Computed values

Compound & Symmetry & Case & Theory & Remark & Result & experiment \\
\hline
Bi₂OS₂ & P4/nmm, No. 129 & at 4 GPa & HSE06+D3 & - & theoretical smallest direct gap 1.191 eV & Bi2OS2 (P4/nmm): optical gap = 0.99 eV (from a Tauc plot that assumes a direct transition, at an unstated temperature, by diffuse reflectance, on a powder) \\
CaAuAg₃ & I4mm, No. 107 & - & HSE12+SOC & - & theoretical band gap 0.00 eV & - \\
LuTaSe₄ & P2/c, No. 13 & [001]–[010] shear strain: +5.4% & PBEsol & - & mean electron mass 1.32 m_e & - \\
cubic potassium hexachlorostannate & - & - & LAK & - & volume 27.1 Å³/atom & volume = 27.64 Å³/atom (diffraction) \\
CsNbS2 & P-6m2 & - & PET-OMat-S (machine-learned potential) & - & lowest optical phonon at the zone centre (negative if imaginary) 70.04 cm⁻¹ & - \\
RhCo₃Ni & Imm2, No. 44 & - & HLE17 & - & density of states within about 0.4 eV of the Fermi level 1.105 states/eV per atom; largest spin moment on one atom 1.843 μB & - \\
ordered Mg₀.₂₅Hg₀.₇₅S & P4̄3m, No. 215 & - & rSCAN & - & theoretical band gap 0.85 eV & - \\
ZnB2GeN4 & I-42m & - & PET-OMat-S (machine-learned potential) & - & shear modulus (Hill average) 159.7 GPa; Young's modulus (Hill average) 393.4 GPa; elastic constant C11 376.0 GPa; elastic constant C12 160.6 GPa; elastic constant C13 167.0 GPa; elastic constant C33 475.6 GPa & - \\
CSe₂ (carbon diselenide) & Pnma, No. 62 & - & SevenNet-0+D3(BJ) (machine-learned potential) & doubtful: it relaxed to a cell whose proportions differ from the given one's by over 8% & energy of formation 0.71 eV/atom & - \\
C4H4N8O2 & P21/c & +2.4% uniaxial strain along [001], other dimensions held & HISS & doubtful & mean electron mass 4.51 m_e & - \\
Os₄Au₅ & I4/mmm, No. 139 & - & r²SCAN & - & volume 16.0 Å³/atom & - \\
BaSb & P6̄m2, No. 187 & - & PBEsol & - & volume 41.5 Å³/atom & - \\
Mg3CdZn3O7 & R3m & - & r²SCAN & - & volume 12.4 Å³/atom & - \\
PtS & P42/m & +2% biaxial strain in the (100) plane, other dimensions held & CAM-B3LYP & - & theoretical smallest direct gap 4.095 eV & unstrained PtS (P42/mmc): optical gap = 0.8 eV (300 K, direct) \\
ZnTiGeO5 & C2/c & - & PBEsol & doubtful & hole mass (harmonic mean over directions) 2.320 m_e & - \\
Zr₂PtIr₃Si₄ & P4̄m2, No. 115 & in the Zr₂PtNi₃Si₄ lattice & HISS+SOC & - & density of states within about 0.2 eV of the Fermi level 0.237 states/eV per atom & - \\